First-principles data

| crystal | space group | case | measured | method | remark | result |
|---|---|---|---|---|---|---|
| monoclinic Hg2Pb4Se3Te3 | Cm | - | - | DFT-PBEsol | - | frequency of the lowest Γ-point optical mode (negative values denote imaginary frequencies) 16.89 cm-1 |
| PdNiBi | P-62m | - | - | MACE-MPA-0 (machine-learned potential) | - | ΔHf 0.00 eV/atom |
| tetragonal cesium lead fluoride CsPb2F5 | I4/mmm | +0.8% axial strain in the [100] direction | - | DFT-HSE06 | - | computed minimum vertical band gap 4.818 eV |
| monoclinic intermetallic Ti2CuAl3 | Pm | - | - | BLYP | - | computed E_gap 0.00 eV |
| trigonal Ba3OS2 | P-3m1 | - | - | MACE-MPA-0 (machine-learned potential) | - | frequency of the lowest Γ-point optical mode (negative values denote imaginary frequencies) 45.40 cm-1 |
| tetragonal intermetallic WRu2Ni | P4/mmm | - | - | DFT (LDA) | without LO-TO splitting | highest phonon wavenumber at q = 0 (without LO–TO splitting) 236 cm-1 |
| hexagonal manganese monogermanide | P6/mmm | lattice fixed to that of MnSn | unstrained MnGe (P213): band gap = 0 eV (a metal, no gap) | DFT-HSE06 | - | computed E_gap 0.00 eV |
| InCl | Cmcm | +1.5% biaxial strain in the (001) plane | unstrained InCl (Cmcm): density = 4.18 g/cm³ (red form) | DFT-r2SCAN | - | a-axis length 4.361 Å; b lattice parameter 12.55 Å; cell parameter along the c axis 4.375 Å; density 4.168 g/cc; mean nearest-neighbour (NN) spacing 2.822 Å; minimum distance from Cl to its nearest neighbors 2.822 Å |